DFT results

According to PBEsol, Al1 Ga1 P2 in R3m has a c13 of 43.73 GPa, a c33 of 170.0 GPa, a c44 of 43.31 GPa, a Hill-averaged Poisson ratio of 0.260, an empirical-model Hv of 7.414 GPa and a polycrystalline P-wave velocity of 6.829 km/s.
At the PBEsol level, Ge2 Mg1 O6 Zn1 in R3 shows a c13 of 88.23 GPa, a c33 of 270.6 GPa, a c44 of 55.64 GPa, a Hill-averaged Poisson ratio of 0.303, a polycrystalline P-wave velocity of 7.148 km/s and an isotropic aggregate VS of 3.803 km/s.
At the PBEsol level, Bi1 In1 N2 in P4/mmm shows a c13 of 84.33 GPa, a c33 of 254.7 GPa, a c44 of 72.50 GPa, a Hill-averaged Poisson ratio of 0.273, a polycrystalline P-wave velocity of 4.986 km/s and an isotropic aggregate VS of 2.786 km/s.
At the PBEsol level, Sn in P6/mmm shows a c13 of 12.09 GPa, a c33 of 146.7 GPa, a c44 of 20.64 GPa, a Hill-averaged Poisson ratio of 0.318, a polycrystalline P-wave velocity of 3.448 km/s and an isotropic aggregate VS of 1.782 km/s. In the lab, Sn (I41/amd) shows a Poisson's ratio of 0.36, a longitudinal speed of sound of 3380 m/s (293 K) and a transverse speed of sound of 1.67 km/s (293 K, isotropic solid).
According to PBEsol, Cd1 Hg1 S3 Zn1 in P3m1 has a c13 of 47.76 GPa, a c33 of 115.8 GPa, a c44 of 17.60 GPa, a Hill-averaged Poisson ratio of 0.360, a polycrystalline P-wave velocity of 4.009 km/s and an isotropic aggregate VS of 1.874 km/s.
At the PBE level, Ga1 N4 Sc3 in R-3m shows a c13 of 89.36 GPa, a c33 of 410.0 GPa, a c44 of 95.15 GPa, a Hill-averaged Poisson ratio of 0.262, a polycrystalline P-wave velocity of 8.465 km/s and an isotropic aggregate VS of 4.807 km/s.
According to LDA, As2 In3 P1 in P3m1 (remark: doubtful) has a c13 of 36.86 GPa, a c33 of 115.5 GPa and a c44 of 23.53 GPa.
At the revPBE level, MgZn2S2Se in P3m1 shows a c13 of 32.06 GPa, a c33 of 103.4 GPa, a c44 of 21.43 GPa, a Hill-averaged Poisson ratio of 0.304, a polycrystalline P-wave velocity of 4.978 km/s and an isotropic aggregate VS of 2.644 km/s.
According to LDA, Au1 In1 O2 in R-3m has a c13 of 125.9 GPa, a c33 of 367.4 GPa, a c44 of 12.59 GPa, a Hill-averaged Poisson ratio of 0.399, a polycrystalline P-wave velocity of 4.386 km/s and an isotropic aggregate VS of 1.798 km/s.
At the PBEsol level, Au1 Pt1 in R-3m shows a c13 of 180.9 GPa, a c33 of 312.0 GPa, a c44 of 34.61 GPa, a Hill-averaged Poisson ratio of 0.392, a polycrystalline P-wave velocity of 3.842 km/s and an isotropic aggregate VS of 1.618 km/s.
At the PBEsol level, Al1 As1 Ga1 Sb1 in R3m shows a c13 of 30.85 GPa, a c33 of 121.0 GPa and a c44 of 30.15 GPa.
According to PBE, Cd2 Mg2 Se3 Te1 in P3m1 has a c13 of 28.40 GPa, a c33 of 68.51 GPa and a c44 of 12.47 GPa.
According to PBE, Al1 As2 In2 P1 in I-4m2 has a c13 of 43.80 GPa, a c33 of 85.87 GPa, a c44 of 41.26 GPa, a Hill-averaged Poisson ratio of 0.269, an empirical-model Hv of 4.791 GPa and a polycrystalline P-wave velocity of 4.676 km/s.
According to PBEsol, Mg6 S1 Se5 in R3 has a c13 of 36.48 GPa, a c33 of 68.79 GPa, a c44 of 14.28 GPa, a Hill-averaged Poisson ratio of 0.361, a polycrystalline P-wave velocity of 4.707 km/s and an isotropic aggregate VS of 2.193 km/s.
According to PBEsol, Ga1 N3 Y2 in I4/mmm has a c13 of 108.8 GPa, a c33 of 302.6 GPa and a c44 of 106.8 GPa.
According to AM05, SrMgO2 in P4/mmm has a c13 of 57.01 GPa, a c33 of 217.0 GPa, a c44 of 72.47 GPa, a Hill-averaged Poisson ratio of 0.227, a polycrystalline P-wave velocity of 6.924 km/s and an isotropic aggregate VS of 4.116 km/s.
According to r2SCAN+rVV10, B2 N1 P1 in P-6m2 has a c13 of 2.28 GPa, a c33 of 33.99 GPa and a c44 of 9.35 GPa.
According to PBE, C2 Si1 Ti1 in P3m1 has a c13 of 104.6 GPa, a c33 of 327.2 GPa, a c44 of 45.29 GPa, a Hill-averaged Poisson ratio of 0.312, a polycrystalline P-wave velocity of 8.990 km/s and an isotropic aggregate VS of 4.695 km/s.
At the PBE level, Mg3 S1 Se2 in P3m1 shows a c13 of 31.33 GPa, a c33 of 83.30 GPa, a c44 of 14.81 GPa, a Hill-averaged Poisson ratio of 0.340, a polycrystalline P-wave velocity of 5.012 km/s and an isotropic aggregate VS of 2.468 km/s.
According to PBEsol, delta-WN in P-6m2 has a c13 of 282.7 GPa, a c33 of 752.0 GPa, a c44 of 128.1 GPa, a Hill-averaged Poisson ratio of 0.304, a polycrystalline P-wave velocity of 6.305 km/s and an isotropic aggregate VS of 3.344 km/s.
According to vdW-DF2, Mo1 Se1 Te1 in R3m has a c13 of 18.72 GPa, a c33 of 55.87 GPa, a c44 of 13.59 GPa and a Hill-averaged Poisson ratio of 0.273.
At the PBEsol+D3(BJ)-ATM level, Ca1 Mg2 Sb2 in P-3m1 shows a c13 of 26.16 GPa, a c33 of 74.66 GPa, a c44 of 34.11 GPa, a Hill-averaged Poisson ratio of 0.236, a polycrystalline P-wave velocity of 4.578 km/s and an isotropic aggregate VS of 2.692 km/s. In experiments on Ca1 Mg2 Sb2 (P-3m1), the longitudinal speed of sound is 4.33 km/s (polycrystal) and the transverse speed of sound is 2.716 km/s (polycrystal).
According to PBE, Al3PAsSb in P3m1 has a c13 of 32.12 GPa, a c33 of 130.6 GPa, a c44 of 32.28 GPa, a Hill-averaged Poisson ratio of 0.256, an empirical-model Hv of 5.575 GPa and a polycrystalline P-wave velocity of 5.703 km/s.
At the PBE+D3 level, Cd1 Hg1 I4 in P-4m2 shows a c13 of 10.57 GPa, a c33 of 16.20 GPa and a c44 of 6.93 GPa.
According to PBEsol, C2 Si1 Sn1 in P3m1 has a c13 of 62.20 GPa, a c33 of 416.6 GPa, a c44 of 93.88 GPa, a Hill-averaged Poisson ratio of 0.220, an empirical-model Hv of 17.55 GPa and a polycrystalline P-wave velocity of 7.727 km/s.
At the LDA level, Ge2 Sc2 Te5 in P-3m1 shows a c13 of 21.77 GPa, a c33 of 61.76 GPa and a c44 of 19.96 GPa.
According to PBE+D3(BJ), Al4 S3 Se1 in P3m1 has a c13 of 9.79 GPa, a c33 of 38.78 GPa, a c44 of 9.07 GPa and a Hill-averaged Poisson ratio of 0.249.
According to PBE+D3(BJ), Al4TeSe2S in P3m1 has a c13 of 10.02 GPa, a c33 of 36.79 GPa, a c44 of 9.28 GPa and a Hill-averaged Poisson ratio of 0.246.
At the PBEsol level, CdZnSn2O6 in R3 shows a c13 of 92.08 GPa, a c33 of 179.7 GPa, a c44 of 27.55 GPa, a Hill-averaged Poisson ratio of 0.362, a polycrystalline P-wave velocity of 5.470 km/s and an isotropic aggregate VS of 2.542 km/s.
At the PBE+D3(BJ) level, Br1 Ca2 Cl3 in P3m1 shows a c13 of 8.33 GPa, a c33 of 17.45 GPa and a c44 of 5.22 GPa.
At the r2SCAN+rVV10 level, Ge1 Sc4 Te7 in P-3m1 shows a c13 of 14.45 GPa, a c33 of 45.01 GPa, a c44 of 14.32 GPa and a Hill-averaged Poisson ratio of 0.236.
At the PBEsol level, Ag1 Cl2 Cu1 in P3m1 shows a c13 of 48.71 GPa, a c33 of 87.50 GPa and a c44 of 3.91 GPa.